Calculated properties

crystal & space group & case & lab value & theory & result \\
\hline
TaNbN2 & Pm & +1% biaxial strain in the (001) plane & - & DFT (PBE) & volume 11 Å³/atom \\
GeCrTe3 & - & 2D form & - & DFT (PBE) & EA 4.6 eV \\
TaMoSSe3 & P3m1 & ε_biax = +1% in the (0001) plane & - & PBE+D3(BJ) & lattice strain perpendicular to the (0001) planes -0.296 % \\
hexagonal ReB2 & P63/mmc & at 8 GPa & - & LAK & calculated Eg 0.0 eV \\
hafnium sulfide (HfS3) & P21/m & ε_[001] = -2%, uniaxial & HfS3 (monoclinic ZrSe3-type, P21/m): smallest direct gap = 2.3 eV (nanostructure, UV-vis-NIR absorption) & PBE+D3(BJ) & calculated smallest direct gap 1.116 eV \\
hafnium zirconium niobium nitride (Hf2ZrNb2N5) & I4mm & - & - & PET-MAD-S 1.6 (machine-learned potential) & formation energy per atom -1.6 eV/atom \\
lithium lead silicide (Li2PbSi) & P63/mmc & at 1 GPa & - & DFT (PBEsol) & volume 21 Å³/atom \\
niobium tungsten sulfide (NbW3S8) & - & 2D form, uniaxial Δa/a0 = +2.4%, with a the shortest lattice vector & - & r2SCAN meta-GGA & E_vac − EF 5.9 eV \\